Simulation summary

With PBE, we obtain for PtAgCu<sub>2</sub> (R-3m, #166) (uniaxially strained by +0.8% along [0001]) a computed band gap of 0.00 eV. With PBEsol, we obtain for Ge<sub>3</sub>Sn<sub>3</sub>N<sub>8</sub> (R3, #146) a computed band gap of 0.70 eV. Calculations on In4Al2N4AsP (Cm) (+2% uniaxial strain along [010]) with LDA yield a computed band gap of 0.00 eV. With PBE, we obtain for PbSiCTe (R3m, #160) (at 3 GPa) a computed band gap of 0.00 eV. With PBEsol, we obtain for Li2TaNbO6 (R3) (-0.5% biaxial strain in the (0001) plane) a computed band gap of 4.11 eV. Calculations on SiGe<sub>5</sub>N<sub>8</sub> (Pm, #6) with HSE06@PBE yield a computed band gap of 3.84 eV. With GW (G₀W₀@PBE), we obtain for trigonal tellurium (+2% equibiaxial strain in (0001), other strain components zero) a computed band gap of 0.59 eV. Experiment gives unstrained Te (P3221) a band gap of 0.33 eV. With PBE0, we obtain for Sn<sub>2</sub>GeSi (R3m, #160) (biaxial ε<sub>∥</sub> = +3.6%, (0001) plane) a computed band gap of 0.81 eV.